Calculated properties

Task: estimate the r²SCAN0 result for Be$_{2}$Hg$_{2}$STe$_{3}$ in #25.
Answer: calculated band gap 1.9 eV

Q: What does HSEsol give for GeSi$_{2}$Sn in #9 (-1% [001] uniaxial strain)?
A: The calculated direct gap E$_{g}$,dir is 0.924 eV, the E$_{strain}$ is 0.987 meV atom⁻¹ and the applied uniaxial stress (σ > 0 for tension) is -1.350 GPa.

Q: What does PET-OMat-S (machine-learned potential) give for Se$_{3}$Sr$_{2}$ in #109 (with the lattice vectors of Ba$_{2}$Se$_{3}$)?
A: The softest optical mode frequency at q = 0 (negative if unstable) is -54.91 cm-1.

Task: estimate the HSE06 hybrid DFT result for HgMg$_{2}$Se$_{5}$Zn$_{2}$ in #160.
Answer: calculated direct gap E$_{g}$,dir 1.482 eV

Q: What does HSE06 hybrid DFT give for FrKTiCl6 in F-43m (remark: without LO-TO splitting)?
A: The top zone-centre optical mode is 329 cm-1.

Q: What does rigid-ion Morse (force field) give for MgZrTiO5 in Cmc21 (at 8 GPa)?
A: The average volume per atom is 12 A^3/atom.

Task: estimate the SevenNet-l3i5 (machine-learned potential) result for F$_{2}$Mn$_{2}$OSr$_{2}$Te$_{2}$ in #139.
Answer: G$_{H}$ 29.79 GPa, polycrystalline Young's modulus (Hill) 76.86 GPa, ν$_{H}$ 0.290, aggregate compressional wave velocity V$_{P}$ 4.359 km s⁻¹, transverse sound velocity v$_{t}$ of the polycrystalline aggregate 2.369 km s⁻¹ and Θ$_{D}$ (elastic) 286.8 K

Q: What does rSCAN give for CsLiSe in #129?
A: The hole eff. mass (directional harmonic avg.) is 1.025 m_0, the G$_{H}$ is 12.48 GPa, the polycrystalline Young's modulus (Hill) is 31.03 GPa, the elastic constant C$_{11}$ is 39.05 GPa and the elastic constant C$_{12}$ is 11.06 GPa.

Q: What does HSE06+BSE give for F$_{3}$Li$_{3}$MoO$_{3}$ in #146?
A: The binding energy of the first direct exciton is 2.973 eV, the lowest optically allowed excitonic transition energy is 4.095 eV and the real part of the complex refractive index at 589 nm with excitonic effects is 1.800.

Q: What does r²SCAN+SOC give for CNVW in #38?
A: The average volume per atom is 10 A^3/atom.

Task: estimate the DFT (PBEsol) result for InNi$_{2}$Pd in #123.
Answer: calculated band gap 0.0 eV

Q: What does r2SCAN meta-GGA give for Mg2HfZrAu4 in P4/mmm (on the lattice of Mg2HfZrRh4)?
A: The calculated band gap is 0.0 eV.

Task: estimate the optB88-vdW result for Br$_{5}$CaClLi$_{2}$Mg in #1.
Answer: E$_{form}$ -2.0 eV/atom

Q: What does r²SCAN+D3(BJ) give for Ag$_{2}$CdCl$_{6}$Pb in #146 (remark: doubtful: it includes the strain energy of another functional's geometry)?
A: The E$_{form}$ is -1.1 eV/atom.

Q: What does r2SCAN meta-GGA give for CuS$_{2}$Sc in #122 (shear strain of +1.12% between the [001] and [110] directions)?
A: The calculated direct gap E$_{g}$,dir is 1.508 eV.
As measured, unstrained CuS2Sc (P3m1) has a smallest direct gap of 2.3 eV (optical absorption).

Q: What does optB88-vdW give for Au3Cu in Cmmm?
A: The N(E) within ~0.2 eV of E$_{F}$ is 0.307 states/eV per atom and the mean Fermi velocity ⟨v$_{F}$⟩ is 10.78 10⁵ m/s.

Task: estimate the HSE06 hybrid DFT result for Ag$_{3}$SSe$_{3}$V in #160.
Answer: calculated band gap 1.5 eV

Task: estimate the r²SCAN+rVV10 result for HfS$_{2}$Se$_{4}$Zr$_{2}$ in #156.
Answer: hole eff. mass (directional harmonic avg.) 0.289 m_0

Task: estimate the r2SCAN meta-GGA result for MgO$_{3}$Zn$_{2}$ in #119 (-0.75% (110) biaxial strain).
Answer: E$_{strain}$ 0.480 meV atom⁻¹ and mean in-plane stress (negative in compression) -0.820 GPa

Task: estimate the PBEsol+SOC result for TiPd in P4/nmm.
Answer: calculated band gap 0.0 eV

Q: What does TASK give for Rb2Li2GeO4 in C2/m?
A: The effective mass of electrons is 0.54 m_0.

Task: estimate the DFT (PBEsol) result for CsSe$_{4}$TlY$_{2}$ in #187 (remark: without LO-TO splitting).
Answer: top zone-centre optical mode 224 cm-1

Q: What does r2SCAN meta-GGA give for AuCsF$_{6}$ in #148 (-1% (10$\bar{1}$0) biaxial strain)?
A: The E$_{strain}$ is 0.392 meV atom⁻¹ and the mean in-plane stress (negative in compression) is -0.302 GPa.

Q: What does mBEEF give for AuIn$_{4}$Pd$_{2}$ in #12 (remark: doubtful: it includes the strain energy of another functional's geometry)?
A: The E$_{form}$ is -0.5 eV/atom.

Task: estimate the DFT-LDA result for 3R-MoSe$_{2}$ in #160 (-2.4% [0001] uniaxial strain).
Answer: calculated direct gap E$_{g}$,dir 1.441 eV
In the lab, unstrained MoSe2 (P63/mmc) shows a smallest direct gap of 1.57 eV (300 K, A exciton transition energy, exciton binding not added).

Task: estimate the DFT (PBEsol) result for Sr10MgCd in I4/mmm (on the lattice of Ca10MgCd).
Answer: N(E) within ~0.4 eV of E$_{F}$ 1.154 states/eV per atom

Q: What does DFT (PBEsol) give for PtSbY in #216?
A: The G$_{H}$ is 53.27 GPa, the polycrystalline Young's modulus (Hill) is 137.7 GPa, the elastic constant C$_{11}$ is 180.2 GPa, the elastic constant C$_{12}$ is 75.93 GPa, the elastic constant C$_{44}$ is 54.04 GPa and the ν$_{H}$ is 0.293.

Q: What does HSE06 hybrid DFT give for antiperovskite Ca$_{3}$OSn in #221?
A: The calculated band gap is 0.4 eV.

Task: estimate the rVV10 result for Cl$_{3}$ISb$_{4}$Se$_{4}$ in #8.
Answer: effective mass of electrons 0.25 m_0

Task: estimate the PET-MAD-S 1.6 (machine-learned potential) result for Au$_{6}$Nb$_{2}$Ta in #166 (8 GPa) (remark: without LO-TO splitting).
Answer: top zone-centre optical mode 212 cm-1

Task: estimate the r2SCAN meta-GGA result for WCuAl2 in P4/mmm.
Answer: crystal density 8.979 g/cm3, average distance from each atom to its closest neighbor 2.669 angstrom, unit cell dimension a 3.925 angstrom, lattice parameter c 3.616 angstrom and average W-site bond length (12 nearest neighbors) 2.704 angstrom

Q: What does r2SCAN meta-GGA give for 2H-Ag?
A: The average volume per atom is 17 A^3/atom.
Measurements on it find a volume of 17.81 Å³/atom (diffraction).